Calculated properties

PBE run on Nb₂C (diniobium carbide) [P3̄m1] finished: DOS near EF (about ±0.2 eV) = 0.465 states/eV per atom
PBEsol run on rock-salt hafnium carbide finished: DOS near EF (about ±0.2 eV) = 0.144 states/eV per atom, Drude plasma energy ħω_p averaged over directions = 3.541 eV, direction-averaged ρλ = 27.29 10⁻¹⁶ Ω m²
WC run on bcc lithium, (001) plane strained biaxially by +1.6%, remaining dimensions unchanged finished: DOS near EF (about ±0.2 eV) = 0.481 states/eV per atom, Fermi-surface average of vF = 8.440 10⁵ m/s, Drude plasma energy ħω_p averaged over directions = 6.662 eV, unscreened plasma energy in the basal plane = 6.659 eV, ωp ∥ c = 6.669 eV, direction-averaged ρλ = 9.620 10⁻¹⁶ Ω m² [lab value: unstrained Li (Im-3m): plasma energy = 6.4 eV (Drude fit to optical data)]
PBE run on intermetallic TiAgIn₂ [P3m1] finished: DOS near EF (about ±0.2 eV) = 0.753 states/eV per atom, Fermi-surface average of vF = 2.647 10⁵ m/s
PBEsol run on TiWN₂ (titanium tungsten nitride) [P6̄m2] finished: DOS near EF (about ±0.2 eV) = 0.222 states/eV per atom, Fermi-surface average of vF = 2.398 10⁵ m/s, Drude plasma energy ħω_p averaged over directions = 1.953 eV, unscreened plasma energy in the basal plane = 2.223 eV, ωp ∥ c = 1.248 eV, direction-averaged ρλ = 34.54 10⁻¹⁶ Ω m²
r2SCAN run on AlB2-type YB2 [P6/mmm], at 8 GPa finished: DOS near EF (about ±0.2 eV) = 0.281 states/eV per atom, Fermi-surface average of vF = 6.574 10⁵ m/s
PBEsol run on hcp Cd [P63/mmc], +0.75% biaxial strain in the (10-10) plane (remark: doubtful) finished: DOS near EF (about ±0.2 eV) = 0.230 states/eV per atom, strain energy per atom = 0.902 meV atom⁻¹
WC run on WHfN₂ (tungsten hafnium nitride) [P6̄m2] finished: DOS near EF (about ±0.2 eV) = 0.168 states/eV per atom, Fermi-surface average of vF = 2.693 10⁵ m/s
PBE run on Ta₃HfC₄ (tantalum hafnium carbide) [I4/mmm], with the lattice vectors of Ta₃NbC₄ finished: DOS near EF (about ±0.2 eV) = 0.277 states/eV per atom
PBEsol run on intermetallic BaAu₂ [P6/mmm] finished: DOS near EF (about ±0.2 eV) = 0.338 states/eV per atom, Fermi-surface average of vF = 6.090 10⁵ m/s, Drude plasma energy ħω_p averaged over directions = 4.220 eV, unscreened plasma energy in the basal plane = 4.627 eV, ωp ∥ c = 3.257 eV, direction-averaged ρλ = 22.66 10⁻¹⁶ Ω m²
PBEsol run on antiperovskite La₃AlN finished: DOS near EF (about ±0.2 eV) = 0.515 states/eV per atom
PBEsol run on β-brass (CuZn) [Pm-3m], at 4 GPa finished: DOS near EF (about ±0.2 eV) = 0.241 states/eV per atom, Fermi-surface average of vF = 13.55 10⁵ m/s, Drude plasma energy ħω_p averaged over directions = 9.836 eV, direction-averaged ρλ = 6.937 10⁻¹⁶ Ω m²
r2SCAN run on TiNbN₂ (titanium niobium nitride) [P6̄m2] finished: DOS near EF (about ±0.2 eV) = 0.600 states/eV per atom, Fermi-surface average of vF = 2.436 10⁵ m/s, Hill-averaged shear modulus GH = 182.3 GPa, E_VRH = 454.6 GPa, elastic stiffness coefficient c11 = 555.4 GPa, elastic stiffness coefficient c12 = 183.6 GPa
PBEsol run on ScAuGe [P63mc], -4.5% biaxial strain in the (0001) plane, other dimensions held (remark: doubtful) finished: DOS near EF (about ±0.2 eV) = 0.186 states/eV per atom
PBE run on B2 ruthenium aluminide [Pm3̄m], at 12 GPa finished: DOS near EF (about ±0.2 eV) = 0.758 states/eV per atom, Fermi-surface average of vF = 5.752 10⁵ m/s
SCAN run on YC₆ (yttrium carbide) [Pm3̄m], with the lattice vectors of YB₆ finished: DOS near EF (about ±0.2 eV) = 0.290 states/eV per atom